Computed values

Calculations on triclinic Au3Cr11O18 (space group P-1) with r2SCAN+U yield a largest atomic magnetic moment of 2.44 μB, a magnetisation μ0M of 0.00 T and a magnetic energy difference ΔE = E_other − EFM (lowest-energy other order) of -54 meV per magnetic atom.
Calculations on tetragonal rhenium(IV) fluoride (ReF4) (space group I4/mmm) with optB86b-vdW yield a largest atomic magnetic moment of 1.26 μB, a magnetisation μ0M of 0.00 T and a magnetic energy difference ΔE = E_other − EFM (lowest-energy other order) of -168 meV per magnetic atom.
Calculations on hexagonal FePd3 (space group P6_3/mmc) with r²SCAN yield a largest atomic magnetic moment of 3.58 μB, a magnetisation μ0M of 0.87 T, a modulus of the electron spin polarization P(EF) of 53 % and a magnetic energy difference ΔE = E_other − EFM (lowest-energy other order) of 113 meV per magnetic atom. Experiment gives FePd3 (Pm-3m) a saturation moment per atom of 1.147 μB (experimental moment per unit cell). Experiment gives FePd3 (Pm-3m) an ordered moment of 3 μB (for Fe, atomically ordered, neutron diffraction).
Calculations on triclinic Fe3Ga2Al6 (space group P-1) with r²SCAN yield a largest atomic magnetic moment of 1.50 μB, a magnetisation μ0M of 0.00 T, a modulus of the electron spin polarization P(EF) of 0.00 % and a magnetic energy difference ΔE = E_other − EFM (lowest-energy other order) of -69 meV per magnetic atom.
Calculations on tetragonal Zn3MoO4 (space group P4_2/mmc) with r2SCAN+U yield a largest atomic magnetic moment of 2.05 μB, a magnetisation μ0M of 0.00 T and a magnetic energy difference ΔE = E_other − EFM (lowest-energy other order) of -421 meV per magnetic atom.
With HSEsol, we obtain for tetragonal Zr2FeNiSb2 (space group I-42d) a largest atomic magnetic moment of 0.99 μB and a magnetisation μ0M of 0.00 T.
With r²SCAN, we obtain for rhombohedral Fe4CoNi2 (space group R-3m) a largest atomic magnetic moment of 3.05 μB, a magnetisation μ0M of 2.17 T, a modulus of the electron spin polarization P(EF) of 69 % and a magnetic energy difference ΔE = E_other − EFM (lowest-energy other order) of 137 meV per magnetic atom.
Calculations on monoclinic CoRuSi2 (space group P2_1) with r²SCAN (remark: the magnetic order is undecided) yield a largest atomic magnetic moment of 1.05 μB, a magnetisation μ0M of 0.00 T and a magnetic energy difference ΔE = E_other − EFM (lowest-energy other order) of -0.7 meV per magnetic atom.
With r²SCAN, we obtain for Co2GaGe (space group Fm-3m) a largest atomic magnetic moment of 0.83 μB, a magnetisation μ0M of 0.36 T, a modulus of the electron spin polarization P(EF) of 27 % and a magnetic energy difference ΔE = E_other − EFM (lowest-energy other order) of 50 meV per magnetic atom.
With r2SCAN+U, we obtain for Fe2F7 (space group Imma) a largest atomic magnetic moment of 4.10 μB, a magnetisation μ0M of 0.09 T and a magnetic energy difference ΔE = E_other − EFM (lowest-energy other order) of -52 meV per magnetic atom.
With HSE, we obtain for RaNiO(O2) (space group P21/m) a largest atomic magnetic moment of 1.68 μB.
Calculations on monoclinic Sr2Cu(PO4)2 (space group C2/m) with r2SCAN+U yield a largest atomic magnetic moment of 0.72 μB, a magnetisation μ0M of 0.00 T and a magnetic energy difference ΔE = E_other − EFM (lowest-energy other order) of -11 meV per magnetic atom.
Calculations on TcI3 (space group Pmmn) with r2SCAN+rVV10 yield a largest atomic magnetic moment of 1.17 μB, a magnetisation μ0M of 0.00 T and a magnetic energy difference ΔE = E_other − EFM (lowest-energy other order) of -74 meV per magnetic atom.
Calculations on tetragonal HfI (space group P4/nmm) with r2SCAN+D4 yield a largest atomic magnetic moment of 0.30 μB, a magnetisation μ0M of 0.00 T, a modulus of the electron spin polarization P(EF) of 0.00 % and a magnetic energy difference ΔE = E_other − EFM (lowest-energy other order) of -19 meV per magnetic atom.
With r2SCAN+rVV10, we obtain for orthorhombic Sr2MnTe6 (space group Amm2) a largest atomic magnetic moment of 4.27 μB, a magnetisation μ0M of 0.00 T, a modulus of the electron spin polarization P(EF) of 0.00 % and a magnetic energy difference ΔE = E_other − EFM (lowest-energy other order) of -65 meV per magnetic atom.
With r²SCAN, we obtain for cubic MnFe2Rh (space group F-43m) a largest atomic magnetic moment of 3.66 μB, a magnetisation μ0M of 2.28 T, a modulus of the electron spin polarization P(EF) of 66 % and a magnetic energy difference ΔE = E_other − EFM (lowest-energy other order) of 32 meV per magnetic atom.
With r²SCAN, we obtain for cubic BiNi6O8 (space group Fm-3m) a largest atomic magnetic moment of 1.59 μB, a magnetisation μ0M of 0.06 T, a modulus of the electron spin polarization P(EF) of 64 % and a magnetic energy difference ΔE = E_other − EFM (lowest-energy other order) of -132.1 meV per magnetic atom.
With r²SCAN, we obtain for tetragonal CrMn4Cu2Al5Si6 (space group P4mm) a largest atomic magnetic moment of 0.96 μB, a magnetisation μ0M of 0.02 T, a modulus of the electron spin polarization P(EF) of 70 % and a magnetic energy difference ΔE = E_other − EFM (lowest-energy other order) of -15 meV per magnetic atom.
Calculations on tetragonal Mn3Co4Ge (space group I4/mmm) with r²SCAN yield a largest atomic magnetic moment of 3.09 μB, a magnetisation μ0M of 1.65 T, a modulus of the electron spin polarization P(EF) of 91 % and a magnetic energy difference ΔE = E_other − EFM (lowest-energy other order) of 105 meV per magnetic atom.
With r2SCAN+rVV10, we obtain for pyrite-type MnTe2 (space group Pa-3) a largest atomic magnetic moment of 4.36 μB, a magnetisation μ0M of 0.00 T and a magnetic energy difference ΔE = E_other − EFM (lowest-energy other order) of -110 meV per magnetic atom. In experiments on it, the ordered moment is 5 μB (cubic, for Mn, 4.2 K).
With r²SCAN, we obtain for Co3RuBe4 (space group Fmm2) (remark: the magnetic order is undecided) a largest atomic magnetic moment of 1.56 μB, a magnetisation μ0M of 0.59 T, a modulus of the electron spin polarization P(EF) of 70 % and a magnetic energy difference ΔE = E_other − EFM (lowest-energy other order) of 3 meV per magnetic atom.
Calculations on monoclinic Fe2WO5 (space group Cc) with r2SCAN+U yield a largest atomic magnetic moment of 3.44 μB, a magnetisation μ0M of 0.00 T and a magnetic energy difference ΔE = E_other − EFM (lowest-energy other order) of -25 meV per magnetic atom.
Calculations on tetragonal CrGeTaN4 (space group P4_122) with r²SCAN yield a largest atomic magnetic moment of 2.25 μB, a magnetisation μ0M of 0.00 T and a magnetic energy difference ΔE = E_other − EFM (lowest-energy other order) of -105 meV per magnetic atom.
Calculations on monoclinic Ba6Mn5O13 (space group C2) with r²SCAN yield a largest atomic magnetic moment of 3.90 μB, a magnetisation μ0M of 0.00 T and a magnetic energy difference ΔE = E_other − EFM (lowest-energy other order) of -269 meV per magnetic atom.
Calculations on FeBe3Al2 (space group P63/mmc) with r²SCAN yield a largest atomic magnetic moment of 0.96 μB, a magnetisation μ0M of 0.00 T, a modulus of the electron spin polarization P(EF) of 0.00 % and a magnetic energy difference ΔE = E_other − EFM (lowest-energy other order) of -19 meV per magnetic atom.
With r2SCANh, we obtain for PbVO3 (space group P4mm) a largest atomic magnetic moment of 0.71 μB, a magnetisation μ0M of 0.00 T and a magnetic energy difference ΔE = E_other − EFM (lowest-energy other order) of -17 meV per magnetic atom.
Calculations on RuWO4 (space group Cmmm) with r2SCAN+U yield a largest atomic magnetic moment of 0.57 μB, a magnetisation μ0M of 0.00 T, a modulus of the electron spin polarization P(EF) of 0.00 % and a magnetic energy difference ΔE = E_other − EFM (lowest-energy other order) of -18 meV per magnetic atom.
With r²SCAN, we obtain for YTiRuO6 (space group P21/c) a largest atomic magnetic moment of 1.40 μB, a magnetisation μ0M of 0.00 T and a magnetic energy difference ΔE = E_other − EFM (lowest-energy other order) of -58 meV per magnetic atom.
With r²SCAN, we obtain for ZnV4N3 (space group P-6m2) a largest atomic magnetic moment of 0.55 μB, a magnetisation μ0M of 0.00 T, a modulus of the electron spin polarization P(EF) of 0.00 % and a magnetic energy difference ΔE = E_other − EFM (lowest-energy other order) of -13 meV per magnetic atom.
With r²SCAN, we obtain for tetragonal SrBiCoTiO6 (space group P4mm) a largest atomic magnetic moment of 2.62 μB, a magnetisation μ0M of 0.00 T and a magnetic energy difference ΔE = E_other − EFM (lowest-energy other order) of -299 meV per magnetic atom.
With r²SCAN, we obtain for rhombohedral Ti3Mn4FeCo4Ge4 (space group R3m) a largest atomic magnetic moment of 3.09 μB, a magnetisation μ0M of 0.24 T, a modulus of the electron spin polarization P(EF) of 95 % and a magnetic energy difference ΔE = E_other − EFM (lowest-energy other order) of -86 meV per magnetic atom.
With r2SCAN+U, we obtain for AlWO4 (space group Cmmm) a largest atomic magnetic moment of 0.41 μB, a magnetisation μ0M of 0.00 T and a magnetic energy difference ΔE = E_other − EFM (lowest-energy other order) of -90 meV per magnetic atom.